[r2SCAN] BaZrN2 (R-3m): electronic DOS in a window of about ±0.2 eV centered on the Fermi energy = 0.077 states/eV per atom
[rev-vdW-DF2] MnS2 (P-3m1, No. 164), +3.6% biaxial strain parallel to (0001): atomic volume = 17.7 Å^3/atom; vs observed: unstrained MnS2 (Pa-3): volume 18.76 Å³/atom (diffraction)
[r2SCAN] KCoO2 (R-3m, No. 166): atomic volume = 11.0 Å^3/atom; vs observed: KCoO2 (P4/nmm): volume 14.36 Å³/atom (diffraction)
[PBEsol] Ni5AuIn2 (I4/mmm, No. 139): net magnetization = 0.05 μB per atom
[HSE06+D3(BJ)] 1T-VS2 (P-3m1, No. 164), at a pressure of 3 GPa: computed band gap Eg = 0.00 eV
[rev-vdW-DF2] WPd2Se6 (C2/m, No. 12) (remark: doubtful: it includes the strain energy of another functional's geometry): formation energy per atom = -0.21 eV/atom
[HSE06+D3] C2H4N2S2 (P21/c, No. 14): atomic volume = 12.5 Å^3/atom
[HSE06] Au8Zn2Al (C2/m, No. 12): electronic DOS in a window of about ±0.4 eV centered on the Fermi energy = 0.236 states/eV per atom